{"formula": "Ba2Au3Ga", "sg": "Pmm2", "xc": "PET-MAD-S 1.6 (machine-learned potential)", "volume [Å³/atom]": 28}
{"formula": "SnGe3", "sg": "P-4m2", "case": "+0.5% biaxial strain in the (001) plane", "xc": "TPSS", "volume [Å³/atom]": 27}
{"formula": "AlN", "sg": "Fm-3m", "xc": "WC", "volume [Å³/atom]": 8, "experiment": "AlN (P63mc): volume 10.43 Å³/atom (diffraction)"}
{"formula": "RbK2H2F", "sg": "I4/mmm, #139", "case": "(001) plane strained biaxially by -0.75%", "xc": "MS1", "volume [Å³/atom]": 23}
{"formula": "Ca3Sn2PbS6", "sg": "C2/m, #12", "xc": "SevenNet-0 (machine-learned potential)", "volume [Å³/atom]": 25}
{"formula": "GaPbO3", "sg": "P-31m", "xc": "PBE0-1/3+SOC", "volume [Å³/atom]": 15}
{"formula": "RbLi2BiCl6", "sg": "R-3", "xc": "r²SCAN", "volume [Å³/atom]": 30}
{"formula": "Ti2CoAl3", "sg": "P4/mmm, #123", "xc": "r2SCAN+rVV10", "volume [Å³/atom]": 14}
{"formula": "Zr2InN", "sg": "R3m, #160", "xc": "HSE", "volume [Å³/atom]": 17}
{"formula": "ordered W0.75Mo0.25C", "sg": "Amm2, #38", "xc": "r²SCAN", "volume [Å³/atom]": 10}
{"formula": "Cd2SnTe2Se2", "sg": "P2, #3", "case": "under 6 GPa", "xc": "r²SCAN", "volume [Å³/atom]": 28}
{"formula": "Ag2CuAl3", "sg": "Cmmm", "xc": "optB88-vdW", "volume [Å³/atom]": 16}
{"formula": "ordered Mg0.75Zn0.25O", "sg": "Pmm2, #25", "case": "under 8 GPa", "xc": "rigid-ion Morse (force field)", "volume [Å³/atom]": 11}
{"formula": "Y3Sc2In2N7", "sg": "I4/mmm, #139", "xc": "r2SCAN+D3(BJ)", "volume [Å³/atom]": 13}
{"formula": "CsK2TeH", "sg": "P4/mmm", "xc": "LDA", "volume [Å³/atom]": 31}
{"formula": "Ga2Te3", "sg": "I41md", "case": "-0.75% biaxial strain in the (001) plane", "xc": "optPBE-vdW", "volume [Å³/atom]": 36}
{"formula": "Hg3SSe2", "sg": "P3m1", "case": "-2.4% uniaxial strain along [11-20]", "xc": "PBE0", "volume [Å³/atom]": 28}
{"formula": "SbN2Se2", "sg": "C2/m, #12", "xc": "LDA", "volume [Å³/atom]": 24}
{"formula": "Li3YSc2S3Te3", "sg": "P31m", "case": "-0.8% biaxial strain in the (10-10) plane", "xc": "GGA-PBEsol", "volume [Å³/atom]": 24}
{"formula": "CuCdInS3", "sg": "Cm, #8", "xc": "LDA", "volume [Å³/atom]": 21}
{"formula": "Sn2Si3", "sg": "Imm2", "xc": "r2SCAN+SOC", "volume [Å³/atom]": 26}
{"formula": "La2SeF2Cl2", "sg": "R-3m, #166", "case": "-1.2% uniaxial deformation along [1-100]", "xc": "LDA", "volume [Å³/atom]": 21}
{"formula": "Ta2MoWC3", "sg": "R3m, #160", "xc": "GGA-PBEsol", "volume [Å³/atom]": 12}
{"formula": "AuCuInGaSe4", "sg": "I-4, #82", "xc": "PBE0", "volume [Å³/atom]": 25}